First-principles data

As2InTi [P3m1], (11-20) surface plane, 6.3-Å-thick slab; GGA-PBEsol; electron affinity (EA) 4.84 eV
ClGa2ITe2 [P2/m], freestanding sheet, N = 4 layers; PBE+D3(BJ); electron affinity (EA) 4.13 eV
BiSb3Se3Te3 [Cm], (010) surface plane, 4.2-Å-thick slab; GGA-PBE; electron affinity (EA) 3.47 eV
As2S3 [P-1], sheet, 1 layer; PBEsol+D3(BJ); electron affinity (EA) 3.24 eV
InGaSSe, sheet; HSE (remark: doubtful); electron affinity (EA) 3.95 eV
CdMgS2, thin (11-20)-oriented layer, approx. thickness: 8 Å, orientation: {110} (parent cubic basis); WC; electron affinity (EA) 3.92 eV
CsCl-type potassium chloride, (110) surface plane, 10.9-Å-thick slab; HSE06@PBE; electron affinity (EA) 1.14 eV; vs experiment: KCl (Fm-3m): electron affinity 0.6 eV (published photoelectric threshold minus luminescence-excitation gap)
yttrium orthoaluminate, thin (11-20)-oriented layer, ~11 Å thick, indexed on the ordered crystal's axes; GGA-PBE; electron affinity (EA) 2.46 eV
SnGeSe4 [P2/m], sheet, 1 layer; PBE+D3(BJ); electron affinity (EA) 5.49 eV
GST124, freestanding sheet; LAK (remark: doubtful); electron affinity (EA) 4.46 eV
Pb3SSe2 [P-3m1], (11-20) surface plane, 6.5-Å-thick slab; r²SCAN; electron affinity (EA) 4.39 eV
low cristobalite (silica), (001) surface plane, 7.0-Å-thick slab; PBE+D3(BJ); electron affinity (EA) 4.40 eV; vs experiment: SiO2 (phase not stated): electron affinity 0.9 eV
tantalum pentoxide [Cmmm], (010) surface plane, 6.4-Å-thick slab; HSE06@PBE; electron affinity (EA) 2.97 eV; vs experiment: Ta2O5 (phase not stated): electron affinity 3.3 eV
BiGaO3 [C2/m], (001) surface, 13.8 Å film; HSE06@PBE; electron affinity (EA) 2.91 eV
Cd3Se2Te2Zn [Cm], (010) surface plane, 6.6-Å-thick slab; PW91; electron affinity (EA) 3.94 eV
zircon-type hafnium silicate, (110) surface plane, 7.0-Å-thick slab; DFT-LDA; electron affinity (EA) 3.75 eV